Calculated properties

Experimentally, Nb (Im-3m) has a plasma energy of 7.21 eV (from infrared Drude fit, optical) and a product of resistivity and mean free path of 3.7 10⁻¹⁶ Ω m² (the empirical constant of Goodman and Kuhn). Calculations on cubic Nb (Im-3m, #229) with GGA-PBE yield a Drude plasma energy (mean over directions) of 9.084 eV and a resistivity times mean free path, ρλ (mean over directions) of 3.958 10⁻¹⁶ Ω m².

Calculations on hexagonal HfGeN₂ (P-6m2, #187) with GGA-PBEsol yield a Drude plasma energy (mean over directions) of 1.989 eV, a Drude plasma energy (in the basal plane) of 1.692 eV, a Drude plasma energy (along c) of 2.478 eV, a resistivity times mean free path, ρλ (mean over directions) of 41.74 10⁻¹⁶ Ω m², a resistivity times mean free path, ρλ (in the basal plane) of 46.56 10⁻¹⁶ Ω m² and a resistivity times mean free path, ρλ (along c) of 34.59 10⁻¹⁶ Ω m².

With GGA-PBEsol, we obtain for tetragonal NaZnSb (P4/nmm, #129) (biaxial ε_∥ = -2%, (001) plane) a Drude plasma energy (mean over directions) of 1.508 eV, a Drude plasma energy (in the basal plane) of 1.814 eV, a Drude plasma energy (along c) of 0.489 eV, a resistivity times mean free path, ρλ (mean over directions) of 102.4 10⁻¹⁶ Ω m², a resistivity times mean free path, ρλ (in the basal plane) of 74.78 10⁻¹⁶ Ω m² and a resistivity times mean free path, ρλ (along c) of 393.0 10⁻¹⁶ Ω m².

Calculations on CsCl-type SrCd (under +1.12% shear between [001] and [110]) with r²SCAN (remark: doubtful: the differences between the cells may be largely numerical noise or rounding) yield a Drude plasma energy (mean over directions) of 5.166 eV and a resistivity times mean free path, ρλ (mean over directions) of 13.82 10⁻¹⁶ Ω m².

Experiment gives YSn3 (Pm-3m) a Debye temperature of 210 K (calorimetric). Calculations on AuCu3-type YSn₃ with GGA-PBEsol yield a Drude plasma energy (mean over directions) of 7.549 eV, a resistivity times mean free path, ρλ (mean over directions) of 8.900 10⁻¹⁶ Ω m², a Poisson's ratio (Hill average) of 0.354, a longitudinal speed of sound in a polycrystal of 3.557 km/s, a transverse speed of sound in a polycrystal of 1.693 km/s and an elastic Debye temperature of 193.8 K.

Calculations on B2 YRh (Pm-3m) with LDA (remark: doubtful) yield a Drude plasma energy (mean over directions) of 4.334 eV.

As measured, unstrained In (I4/mmm) has a plasma energy of 10.9 eV (unrestricted Drude plus two-Lorentz fit). Calculations on tetragonal In (I4/mmm, #139) (under +3% shear between [001] and [100]) with GGA-PBE (remark: doubtful: the k-mesh, or the interpolation on it, may be too coarse) yield a Drude plasma energy (mean over directions) of 10.79 eV and a resistivity times mean free path, ρλ (mean over directions) of 6.929 10⁻¹⁶ Ω m².

With GGA-PBEsol, we obtain for cubic Li₃Cu (Pm-3m, #221) a Drude plasma energy (mean over directions) of 6.127 eV, a resistivity times mean free path, ρλ (mean over directions) of 10.59 10⁻¹⁶ Ω m², a Poisson's ratio (Hill average) of 0.305, a longitudinal speed of sound in a polycrystal of 4.329 km/s, a transverse speed of sound in a polycrystal of 2.292 km/s and an elastic Debye temperature of 311.2 K.

Calculations on cubic AgCuPt (F-43m, #216) with r²SCAN yield a Drude plasma energy (mean over directions) of 3.369 eV, a resistivity times mean free path, ρλ (mean over directions) of 20.15 10⁻¹⁶ Ω m², a Poisson's ratio (Hill average) of 0.407, a longitudinal speed of sound in a polycrystal of 3.751 km/s, a transverse speed of sound in a polycrystal of 1.487 km/s and an elastic Debye temperature of 196.8 K.

Calculations on A7 Sb with r²SCAN yield a Drude plasma energy (mean over directions) of 2.358 eV, a Drude plasma energy (in the basal plane) of 2.660 eV, a Drude plasma energy (along c) of 1.592 eV, a resistivity times mean free path, ρλ (mean over directions) of 88.30 10⁻¹⁶ Ω m², a resistivity times mean free path, ρλ (in the basal plane) of 71.29 10⁻¹⁶ Ω m² and a resistivity times mean free path, ρλ (along c) of 168.9 10⁻¹⁶ Ω m².

With GGA-PBEsol, we obtain for hexagonal ScAuGe (P6₃mc, #186) a Drude plasma energy (mean over directions) of 1.512 eV, a Drude plasma energy (in the basal plane) of 1.667 eV, a Drude plasma energy (along c) of 1.143 eV, a resistivity times mean free path, ρλ (mean over directions) of 71.50 10⁻¹⁶ Ω m², a resistivity times mean free path, ρλ (in the basal plane) of 71.43 10⁻¹⁶ Ω m² and a resistivity times mean free path, ρλ (along c) of 71.65 10⁻¹⁶ Ω m².

Calculations on trigonal V₂CN (P3m1, #156) (lattice parameters set to Nb₂CN values) with r²SCAN (remark: doubtful) yield a Drude plasma energy (mean over directions) of 1.965 eV, a Drude plasma energy (in the basal plane) of 2.161 eV, a Drude plasma energy (along c) of 1.498 eV, a resistivity times mean free path, ρλ (mean over directions) of 26.44 10⁻¹⁶ Ω m², a resistivity times mean free path, ρλ (in the basal plane) of 24.04 10⁻¹⁶ Ω m² and a resistivity times mean free path, ρλ (along c) of 33.05 10⁻¹⁶ Ω m².

With GGA-PBEsol, we obtain for WHfN2 (P-6m2) (remark: doubtful) a Drude plasma energy (mean over directions) of 1.878 eV, a Drude plasma energy (in the basal plane) of 2.214 eV and a resistivity times mean free path, ρλ (in the basal plane) of 32.07 10⁻¹⁶ Ω m².

With GGA-PBEsol, we obtain for C15 LuNi₂ (remark: doubtful) a Drude plasma energy (mean over directions) of 3.261 eV and a resistivity times mean free path, ρλ (mean over directions) of 15.54 10⁻¹⁶ Ω m².

With GGA-PBEsol, we obtain for TiRu3Ta2 (P-3m1) a Drude plasma energy (mean over directions) of 5.091 eV, a Drude plasma energy (in the basal plane) of 4.969 eV, a Drude plasma energy (along c) of 5.326 eV, a resistivity times mean free path, ρλ (mean over directions) of 7.495 10⁻¹⁶ Ω m², a resistivity times mean free path, ρλ (in the basal plane) of 7.628 10⁻¹⁶ Ω m² and a resistivity times mean free path, ρλ (along c) of 7.244 10⁻¹⁶ Ω m².

With r²SCAN, we obtain for cubic CdIn₂ (Fm-3m, #225) a Drude plasma energy (mean over directions) of 7.984 eV, a resistivity times mean free path, ρλ (mean over directions) of 10.23 10⁻¹⁶ Ω m², a Poisson's ratio (Hill average) of 0.429, a longitudinal speed of sound in a polycrystal of 2.657 km/s, a transverse speed of sound in a polycrystal of 0.939 km/s and an elastic Debye temperature of 105.8 K.